Calculated properties

| Compound | Symmetry | Case | Theory | Remark | Result | expt. |
|---|---|---|---|---|---|---|
| AgAlSiS$_{4}$ | I$\bar{4}$, No. 82 | biaxial ε$_{∥}$ = -0.5%, (001) plane | DFT-PBEsol | - | ΔE vs. the undeformed cell 0.121 meV/atom; ⟨σ$_{∥}$⟩ (tension positive) -0.182 GPa | - |
| Rb$_{2}$PbSe$_{2}$O$_{8}$ | R$\bar{3}$m, No. 166 | - | MACE-MPA-0 (machine-learned potential) | - | lowest zone-centre optic mode frequency (negative when imaginary) 16.90 cm⁻¹ | - |
| Ga$_{2}$SiS | I$\bar{4}$2d, No. 122 | uniaxially strained by +2% along [100] | DFT-r2SCAN | - | lowest zone-centre optic mode frequency (negative when imaginary) 83.51 cm⁻¹; orientationally averaged electronic relative permittivity ε$_{r}$,∞ 10.27; n$_{∞}$ (orientational average) 3.205 | - |
| Mo$_{6}$IrCu | Pm$\bar{3}$, No. 200 | - | DFT-HSE06 | - | calculated electronic band gap 0.00 eV | - |
| BaLaAu2Zn2 | P-3m1 | - | optB88-vdW | - | density of electronic states g(E) within roughly 0.2 eV on either side of the Fermi level 0.653 states/eV per atom | - |
| L10 FeCo | - | - | rVV10 | - | magnetic moment per atom 2.24 μB per atom | FeCo (Pm-3m): saturation moment per atom 2.5 μB (0 K) |
| γ-MoC | P-6m2 | -1% biaxial strain in the (0001) plane | AM05 | - | mean atomic volume 10.0 Å^3/atom | - |
| VWS₃Se | P3m1, #156 | - | LDA (VWN) | - | magnetic moment per atom 0.06 μB per atom | - |
| HgZn$_{4}$S$_{2}$Te$_{3}$ | R3m, No. 160 | - | MACE-MPA-0 (machine-learned potential) | - | lowest zone-centre optic mode frequency (negative when imaginary) 18.96 cm⁻¹ | - |
| LiAgGa$_{2}$Se$_{4}$ | I$\bar{4}$, No. 82 | - | DFT-r2SCAN | - | mean atomic volume 24.1 Å^3/atom | - |
| Y$_{3}$ScAs$_{3}$S | Amm2, No. 38 | - | DFT-r2SCAN | - | enthalpy of formation -1.92 eV atom⁻¹ | - |
| TeO$_{2}$ | Fdd2, No. 43 | biaxial ε$_{∥}$ = +2%, (001) plane | DFT-r2SCAN | - | unit-cell edge length a 8.371 Å; cell length b 10.60 Å; length of lattice vector c 4.416 Å; D$_{calc}$ 5.413 g/cm^3; mean nearest-neighbour (NN) spacing 1.883 Å; shortest Te–X distance (X in the first shell) 1.883 Å | unstrained TeO2 (tetragonal 422, P41212): density 5990 kg/m³ |
| Al$_{2}$BiSbTe$_{4}$ | P2/m, No. 10 | - | PET-OMAD-S (machine-learned potential) | - | enthalpy of formation -0.13 eV atom⁻¹ | - |
| Mg$_{2}$Zn$_{2}$S$_{3}$Te | P3m1, No. 156 | - | DFT (LDA) | - | single-crystal elastic constant C44 16.42 GPa; Hill-averaged Poisson ratio 0.348; longitudinal wave velocity of the polycrystalline aggregate 4.912 km/s; polycrystalline transverse sound velocity 2.369 km/s; θ$_{D}$ from the mean sound velocity 281.5 K | - |
| Ni2In | Fd-3m | - | DFT-HSE06 | - | calculated electronic band gap 0.00 eV | - |
| Ni$_{4}$Ag | C2/m, No. 12 | - | DFT-r2SCAN | - | unit-cell edge length a 4.463 Å; cell length b 2.578 Å; length of lattice vector c 10.51 Å; D$_{calc}$ 9.509 g/cm^3; mean nearest-neighbour (NN) spacing 2.464 Å; mean interatomic distance between silver and its 12 nearest neighbouring atoms 2.657 Å | - |
| FeSi-type RuSi | - | [001] axis strained by +3%, remaining dimensions unchanged | CHGNet 0.3.0 (machine-learned potential) | - | lowest zone-centre optic mode frequency (negative when imaginary) 62.77 cm⁻¹ | - |
| HfZrNbN2 | R3m | - | DFT (LDA) | - | density of electronic states g(E) within roughly 0.2 eV on either side of the Fermi level 0.351 states/eV per atom | - |
| LiScSn$_{2}$O$_{6}$ | R3, No. 146 | - | rigid-ion Morse (force field) | without LO-TO splitting | ω$_{max}$(Γ) 793 cm⁻¹ | - |
| ZrPd2Al | Immm | - | HSE03 | - | density of electronic states g(E) within roughly 0.4 eV on either side of the Fermi level 0.488 states/eV per atom | - |
| Ti3Al5 | P4/mmm | on the lattice of Ti3Pd5 | DFT-HSE06 | - | calculated electronic band gap 0.00 eV | - |
| Rb$_{4}$AuBr$_{3}$ | Cmmm, No. 65 | - | TASK | - | calculated electronic band gap 5.44 eV | - |
| wurtzite CdS | P63mc | - | PET-MAD-S 1.6 (machine-learned potential) | - | mean atomic volume 25.4 Å^3/atom | volume 25.12 Å³/atom (diffraction) |
| Li2MgCdP2 | P-4m2 | - | DFT-r2SCAN | - | mean phonon thermal conductivity κ$_{ph}$ at a temperature of 300 K 3.925 W m-1 K-1; lattice contribution to the thermal conductivity normal to the c axis at 300 K 4.220 W m-1 K-1; lattice contribution to the c-axis thermal conductivity at 300 K 3.334 W m-1 K-1; direction-averaged lattice contribution to the thermal conductivity at 300 K with every element isotopically pure 4.004 W m-1 K-1 | - |
| Cu$_{7}$Ge | Fm$\bar{3}$m, No. 225 | - | DFT-PBEsol | - | bulk modulus 158 GPa | - |
| NbZn$_{2}$ | P6/mmm, No. 191 | - | HISS+SOC | - | mean atomic volume 15.2 Å^3/atom | NbZn2 (P63/mmc): volume 15.02 Å³/atom (diffraction) |
| HfPd$_{3}$Au$_{2}$ | Cmmm, No. 65 | - | DFT-HSE06 | - | enthalpy of formation -0.69 eV atom⁻¹ | - |
| Al₂GaInSb₃As | Cm, #8 | - | r2SCAN+rVV10 | doubtful: it includes the strain energy of another functional's geometry | enthalpy of formation -0.27 eV atom⁻¹ | - |
| Sc3In2Al | P4/mmm | - | DFT-r2SCAN | - | density of electronic states g(E) within roughly 0.4 eV on either side of the Fermi level 0.774 states/eV per atom | - |
| CoMn$_{3}$Ni$_{4}$ | P4/mmm, No. 123 | [110] axis strained by +2.4%, remaining dimensions unchanged | MEAM (force field) | not the ground state | ΔE vs. the undeformed cell 4.627 meV/atom; longitudinal stress in uniaxial tension (+) or compression (−) 5.246 GPa | - |
| Fr$_{3}$CsAt$_{4}$ | Im$\bar{3}$m, No. 229 | - | DFT-PBEsol | - | calculated electronic band gap 2.58 eV | - |
| Ba$_{2}$Bi$_{2}$O$_{2}$S$_{3}$ | C2/m, No. 12 | - | DFT-HSE06 | - | calculated smallest valence-to-conduction band gap at the same k-point 2.332 eV | - |